Calculated properties

NbCu (Cmcm) / HISS+SOC (remark: doubtful) / mean Fermi velocity ⟨v_F⟩ 4.797 10⁵ m/s
ZnAlBO4 (I-4) / r2SCAN meta-GGA / calculated band gap 4.8 eV
Lu3Y2GaN6 (P-6m2) / DFT-LDA / average electron effective mass 0.44 mₑ
Be2SnGeAs4 (I-4) / HSE06 hybrid DFT / calculated band gap 1.3 eV
NiPdSi4 (P4/mmm) / DFT (PBEsol) / bulk modulus B 146 GPa
Ti6N (P-31m) / PET-OMat-S (machine-learned potential) / bulk modulus B 124 GPa
SnGe2C (R3m) / HSE06 hybrid DFT / V/N 19 Å^3/atom
ordered GdNiSi2.5Ge0.5 (Amm2) / r2SCAN meta-GGA / bulk modulus B 117 GPa
ordered KBaAs0.5P0.5 (P-4m2) / mBEEF / V/N 39 Å^3/atom
Na2CuAs (Cmcm) / B1WC / calculated band gap 1.5 eV
MgSnPSb (I212121), on the lattice of MgSnPAs / DFT (PBEsol) / calculated band gap 0.5 eV
wurtzite cadmium monosulfide (P63mc), under uniaxial strain of +1% in the [0001] direction / r2SCAN+D3(BJ)-ATM / V/N 25 Å^3/atom [experiment: unstrained CdS (P63mc): volume 25.12 Å³/atom (diffraction)]